DFT results

At the PBEsol level, ZnGa4 (Ccce, No. 68) shows a volume of 17.9 Å³ per atom.
At the PW91 level, orthorhombic PtSi (-2.25% biaxial strain in the (010) plane) shows a density of states within about 0.2 eV of the Fermi level of 0.223 states/eV per atom.
At the GW (G₀W₀@PBE) level, hexagonal BN (+2% uniaxial strain along [11-20], other dimensions held) shows a calculated band gap of 4.98 eV. In experiments on unstrained BN (hexagonal, P63/mmc), the band gap is 6.4 eV (approximate).
At the HSE06@PBE level, ordered Cd0.5Hg0.5S (R3m, No. 160) shows a calculated smallest direct gap of 1.027 eV.
According to EAM (force field), ordered W0.75Mo0.25 (R-3m, No. 166) (+1% biaxial strain in the (0001) plane) has an energy relative to the unstrained cell of 5.216 meV/atom and a mean in-plane stress, positive in tension of 5.225 GPa.
According to GFN1-xTB (tight binding), In2Ga5AlN8 (Cm, No. 8) (+4.5% biaxial strain in the (100) plane) has an energy relative to the unstrained cell of 29.55 meV/atom and a mean in-plane stress, positive in tension of 7.121 GPa.
According to rigid-ion Morse (force field), SnGeSi2O8 (Pmmm, No. 47) (+1% uniaxial strain along [010]) has a volume of 9.5 Å³ per atom.
According to PBE, Ti4O5 (I4/m, No. 87) has a density of states within about 0.2 eV of the Fermi level of 0.449 states/eV per atom.
At the r2SCAN level, W3Re (Immm, No. 71) (-1.6% uniaxial strain along [010]) shows a volume of 15.6 Å³ per atom.
According to PET-OMat-S (machine-learned potential), Fe7Mn (Cmmm) has a formation energy of 0.02 eV per atom.
According to SCAN, bcc Fe has a net magnetic moment of 2.57 μB per atom. Experimentally, Fe (Im-3m) has a saturation moment per atom of 2.2 μB (bulk).
According to PET-OMat-S+D3(BJ) (machine-learned potential), NaInSe2 (R-3m) (+2.4% uniaxial strain along [1-100]) has a volume of 23.9 Å³ per atom. In the lab, unstrained NaInSe2 (R-3m) shows a volume of 23.79 Å³/atom (diffraction).